Calculated properties

According to PBE+D3(BJ), substitutional Cl on the Se site (site 3 of 4) in Bi3Sb3Se4Te5 (#1) (1/8 substitution) has a substitution energy of -0.34 eV.

According to r2SCAN, substitutional Ti on the Hf site (next to 6 N) in Hf4CN3 (#221) (1/16 substitution) has a substitution energy of 0.27 eV.

According to PBEsol, MnCoSn2 (Fm-3m) (remark: not the ground state) has a lattice constant a of 6.310 Å, a density of 9.288 g/cm³, a mean distance to the nearest neighbour of 2.732 Å and a shortest distance between two atoms of 2.732 Å.

At the PET-OMat-S (machine-learned potential) level, the SiGe(100) surface (#44) (hydrogen-terminated film, 3.9 Å thick) shows a surface energy relative to the bulk and H2 molecules of 0.155 J/m².

At the PBEsol level, a (001)-oriented film of LiTiO2 (with a thickness of about 8 Å) shows a lattice constant a of 4.028 Å, a lattice constant b of 4.028 Å, a mean distance to the nearest neighbour of 2.000 Å and a height between the outermost atoms of 6.384 Å.

At the PBE level, the In2AlSb2As(11-20) surface (#156) (slab thickness = 4.4 Å) shows an ionization energy of 4.83 eV.

At the PBE level, a neutral Ti vacancy in Zr3TiN4 (P4/mmm) (under +0.75% of biaxial strain in the (001) plane, 32-atom cell, from the pure elements) shows a formation energy of 2.23 eV.

At the WC level, Pb3Ge8C (Pm) shows a density of states within about 0.4 eV of the Fermi level of 0.311 states/eV per atom.

According to BLYP, the In2GaAlN4(010) surface (#8) (slab thickness = 6.7 Å) has a calculated band gap of 1.09 eV.

According to vdW-DF-cx, the 2H-AlP(10-10) surface (slab thickness = 6.7 Å) has an ionization energy of 5.84 eV.

At the MACE-MPA-0+D3(BJ) (machine-learned potential) level, HfSiO4 (Ima2) shows a volume of 25.3 Å³ per atom. Measurements on HfSiO4 (I41/amd) find a volume of 10.73 Å³/atom (diffraction).

At the PBE level, the NaMnF4(001) surface (#14) (slab thickness = 11.2 Å) shows a largest spin moment on one atom of 3.647 μB.

According to PBE+D3(BJ), substitutional In on the Sn site in ilmenite ZnSnO3 (1/8 substitution) (remark: doubtful: it includes the strain energy of another functional's geometry) has a substitution energy of 1.87 eV.

At the r2SCAN level, HfSnS2Se2 (#5) shows a lattice constant a of 8.386 Å, a lattice constant b of 10.56 Å, a lattice constant c of 5.892 Å, a density of 4.627 g/cm³, a mean distance to the nearest neighbour of 2.439 Å and a mean distance from S to its 2 nearest neighbours of 2.404 Å.

According to PET-OMAD-S+D3(BJ) (machine-learned potential), CdZnCl2Br2 (#8) has a bulk modulus of 27 GPa.

At the PBE level, a neutral Ir vacancy defect (site 1 of 4) in IrAl (#156) (Ir-rich chemical potentials, 32 atoms per supercell, biaxial ε_∥ = -3% in (0001)) shows a formation energy of 1.15 eV.